Calculated properties

Crystal & Space group & Case & Functional & Result & observed \\
\hline
Co$_{2}$Cu$_{5}$ & I4/mmm & - & DFT-r2SCAN & lattice constant a 2.512 Å; c 25.09 Å; density 9.142 g/cm³; average nearest-neighbor distance 2.490 Å; shortest interatomic contact 2.435 Å & - \\
beta-NaFeO2-type lithium thioindate & - & - & DFT-r2SCAN & lattice constant a 6.934 Å; unit-cell parameter b 8.096 Å; c 6.528 Å & a = 6.874, b = 8.033, c = 6.462 Å (orthorhombic wurtzite-type (beta-NaFeO2 type), Pna21 setting, X-ray diffraction, on the paper's own axes) \\
V3PdN & R-3m & S substituting for N, 1 in 7 & DFT-r2SCAN & lattice constant a 5.599 Å; c 6.864 Å; ⟨d⟩ from the doped site to its 6 NNs 2.205 Å; change in average atomic volume 3.642 % & - \\
Y$_{2}$Au$_{3}$Ga$_{4}$Al & C222 & - & DFT-PBEsol & lattice constant a 5.770 Å; unit-cell parameter b 5.798 Å; c 11.28 Å & - \\
ZrTiAs & I4/mmm & - & DFT-r2SCAN & lattice constant a 3.779 Å; c 14.86 Å; density 6.696 g/cm³; average nearest-neighbor distance 2.713 Å; mean Zr–neighbor distance (5 nearest neighbors) 2.788 Å & a = 3.793, c = 14.802 Å (La2Sb type) \\
wurtzite cadmium telluride & - & Zn$_{\mathrm{Cd}}$ defect, 1/18 substitution & DFT-r2SCAN & lattice constant a 4.614 Å; c 7.568 Å; ⟨d⟩ from the doped site to its 4 NNs 2.679 Å; change in average atomic volume -1.146 % & - \\
Sr$_{3}$Ag$_{8}$Sn & Cm & - & DFT-r2SCAN & lattice constant a 9.943 Å; unit-cell parameter b 5.741 Å; c 10.17 Å & - \\
Fe$_{11}$Si$_{5}$ & Pm$\bar{3}$m & Sb$_{\mathrm{Si}}$ defect (site 2 of 3), doped with 20% antimony & DFT-r2SCAN & lattice constant a 5.726 Å; ⟨d⟩ from the doped site to its 8 NNs 2.610 Å; change in average atomic volume 10.67 % & - \\